Simulation summary

Task: estimate the r2SCAN meta-GGA result for KLaEuF6 (space group P-6).
Answer: crystallographic density Dx 5.39 g/cm³, energy above the convex hull of competing phases -7 meV atom⁻¹ and E_coh 5.41 eV atom⁻¹

Q: What does optB86b-vdW give for CaAgBr3 (space group R-3m)?
A: The formation energy is -1.36 eV atom⁻¹.

Task: estimate the DFT (PBE) result for C3N4 (space group I-42m).
Answer: bulk elastic modulus 371 GPa
Measurements on it find a bulk modulus of 383 GPa (single crystal, single-crystal XRD on decompression).

Task: estimate the r2SCAN meta-GGA result for Ba2AuP (space group I41/amd).
Answer: formation energy -1.00 eV atom⁻¹